Q: What does HSE06+D3 give for B2 PdAl (Pm-3m)?
A: The volume is 13.6 Å³/atom.

Task: estimate the r2SCAN-L result for CrB-type ZrPt.
Answer: lattice constant a 3.453 Å, lattice constant b 10.412 Å and lattice constant c 4.300 Å

Q: What does r2SCAN+D3 give for alpha-nickel sulphide (remark: D3 may have made this false)?
A: The bulk modulus is 118 GPa.
Experimentally, NiS (P63/mmc) has a bulk modulus of 156 GPa (NiAs type, isothermal, powder XRD).

Task: estimate the revPBE+D3 result for NaMnF3 (sodium trifluoromanganate) (No. 62).
Answer: formation energy -2.49 eV/atom

Q: What does HSEsol give for ε-iron monosilicide (No. 198)?
A: The elastic constant C33 is 339 GPa, the elastic constant C44 is 144 GPa and the elastic constant C66 is 144 GPa.
Experiment gives it a C44 of 125.2 GPa (single crystal, 300 K).

Q: What does AM05 give for B6P (R-3m)?
A: The volume is 8.7 Å³/atom.

Q: What does r2SCAN meta-GGA give for AgAuTe4 (P2/c)?
A: The cohesive energy is 2.65 eV per atom.

Q: What does r2SCAN-L give for caesium silver bismuth chloride double perovskite?
A: The volume is 31.6 Å³/atom.
Measurements on it find a volume of 31.43 Å³/atom (293 K, diffraction).

Task: estimate the r2SCAN0 result for TmAu3 (No. 59).
Answer: volume 19.0 Å³/atom
Experimentally, TmAu3 (Pmmn) has a volume of 18.83 Å³/atom (diffraction).

Q: What does HSE06, corrected for spin-orbit coupling give for tetragonal lead(II) titanate?
A: The formation energy is -2.31 eV/atom.
In the lab, PbTiO3 (P4mm) shows a formation enthalpy of -1194 kJ/mol (298 K, Kubaschewski's thermochemical tables).

Q: What does HSE06+D3 give for Gd4GaSbS9 (No. 41)?
A: The formation energy is -1.82 eV/atom.

Q: What does MS2 give for antifluorite K2Se (Fm-3m)?
A: The formation energy is -1.18 eV/atom.
Experimentally, K2Se (Fm-3m) has a formation enthalpy of -375 kJ/mol (cubic).